DFT-LDA gives Mg2Ge2P3Sb [C2] (remark: doubtful: it includes the strain energy of another functional's geometry) a ΔEf of -0.22 eV per atom.
In experiments on BaO3Ti (P4mm), the band gap is 3.3 eV (n-type). r²SCAN gives rhombohedral BaO3Ti ((11-20) in-plane biaxial strain of +0.8%) a calculated band gap of 2.94 eV.
GGA-PBEsol predicts that AgAl2AuO4 [#187] (at 2.5 GPa) (remark: without LO-TO splitting) has a highest phonon wavenumber at q = 0 (without LO–TO splitting) of 787 cm-1.
DFT-LDA predicts that Mg2Zn2S3Te [P3m1] (at 6 GPa) has an average volume per atom of 20.6 Å³ per atom.
r²SCAN predicts that Cd5LiPd2 [#65] has a lowest zone-centre optic mode frequency (negative when imaginary) of 27.23 cm-1.
GGA-PBEsol predicts that NiSeTe [#31] has a lowest zone-centre optic mode frequency (negative when imaginary) of 67.69 cm-1, an EPC constant λ of 0.446 and an electron mean free path at 300 K of 5.009 nm.
DFT-LDA gives SrAuSb [P-6m2] a density of states within about 0.2 eV of the Fermi energy of 0.196 states/eV per atom.
PET-OMat-S (machine-learned potential) gives Mo3As [Pm-3n] a lowest zone-centre optic mode frequency (negative when imaginary) of 93.06 cm-1.
GGA-PBEsol gives Sr2K2NiO2Se2 [I4/mmm] a ρ_calc of 4.578 g/cm³, an average nearest-neighbor distance of 2.584 Å, a unit cell dimension a of 4.080 Å, a c-axis lattice parameter of 21.88 Å and an average of the 8 shortest interatomic distances from the K site of 2.981 Å.
r²SCAN gives BrO6PtRb [#149] (at the lattice parameters of RbPtO6I) a low-frequency dielectric constant of 9.3.
PBEsol+DMFT gives PRuSc [#189] a largest screened d-shell local moment in the paramagnetic phase of 0.073 Bohr magnetons, a maximum instantaneous local moment of a d shell of 1.443 Bohr magnetons and a m*/m_band of 1.084.
GGA-PBEsol predicts that ordered In0.6Al0.4As0.8Sb0.2 [#44] has a calculated band gap of 0.18 eV.
BLYP gives LuCuO2 [R-3m] (+1% biaxial strain in the (10-10) plane) an average volume per atom of 15.7 Å³ per atom.
rVV10 gives Br2Cl6I3Sb [#2] (at 3 GPa) an average volume per atom of 27.8 Å³ per atom.
r2SCAN+D3(BJ) gives AgCuF8Sr2 [#69] (remark: doubtful: it includes the strain energy of another functional's geometry) an energy of mixing ΔE_mix (reference states: SrAgF4 and SrCuF4, both in space group I4/mcm) of -16.50 meV atom⁻¹.
PET-MAD-S 1.6 (machine-learned potential) predicts that CdPb2S5Sn2 [#166] has an elastic tensor component C44 of 24.72 GPa, an isotropic Poisson ratio (VRH) of 0.358, a polycrystalline longitudinal sound velocity of 3.663 km s⁻¹, a vt (polycrystal) of 1.721 km s⁻¹ and a Debye temperature from elastic constants of 198.4 K.
rMS-RPBEl gives B2HfNi2 [#139] a ΔEf of -0.67 eV per atom.
DFT-LDA gives Al2CuW [#123] a density of states within about 0.2 eV of the Fermi energy of 0.661 states/eV per atom and a ⟨vF⟩ of 3.497 10⁵ m/s.
r²SCAN gives Hf4C2SbP [P-6m2] a ρ(300 K) of 68.6 μΩ·cm.
HSE predicts that Ba2Ag2AsP [P-6m2] (remark: doubtful) has an effective mass of electrons of 0.50 m₀.
HSE gives HfTi3Ru2Pt2Sb4 [C2] a mean interatomic distance between titanium and its 10 nearest neighbouring atoms of 2.913 Å and a mean interatomic distance between hafnium and its 10 nearest neighbouring atoms of 2.933 Å.
DFT-LDA predicts that TaZr2 [#191] has a ΔEf of 0.14 eV per atom.
HSE predicts that Ge2NbO6Sc [#38] has a calculated lowest direct band-gap energy E_dir of 4.029 eV.
LDA+U gives InO4Rh [#14] a density of states within about 0.4 eV of the Fermi energy of 0.648 states/eV per atom.
r²SCAN gives PbSnTe3Zn [#44] a density of states within about 0.2 eV of the Fermi energy of 0.112 states/eV per atom.
GGA-PBEsol predicts that AgAu2CuIn [#156] has a density of states within about 0.2 eV of the Fermi energy of 0.304 states/eV per atom.
WC gives Pd3PtAg2S6 [P-3m1] an average volume per atom of 17.7 Å³ per atom.
r²SCAN predicts that PtTi [#63] (remark: doubtful: it relaxed to a cell whose proportions differ from the given one's by over 8%) has a ΔEf of -1.01 eV per atom.
GGA-PBEsol predicts that ordered CaZn0.5Cd1.5GaAl [#5] (+1.5% shear deformation between [001] and [010]) (remark: without LO-TO splitting) has a highest phonon wavenumber at q = 0 (without LO–TO splitting) of 266 cm-1.
HSE gives La2Y2O4TeSe [Amm2] (-1% biaxial strain in the (001) plane) a calculated lowest direct band-gap energy E_dir of 3.046 eV.
r2SCAN+SOC predicts that Al2LaPt2Zn [#164] has a density of states within about 0.2 eV of the Fermi energy of 0.407 states/eV per atom.
As measured, unstrained MgP2Si (I-42d) has an electronic permittivity of 7.622 (single crystal, along c, ellipsometry). GGA-PBEsol predicts that chalcopyrite MgP2Si (+2.25% shear deformation between [100] and [001]) (remark: doubtful) has an ε∞ (isotropic average) of 8.903 and an isotropically averaged refractive index n(λ → ∞) of 2.984.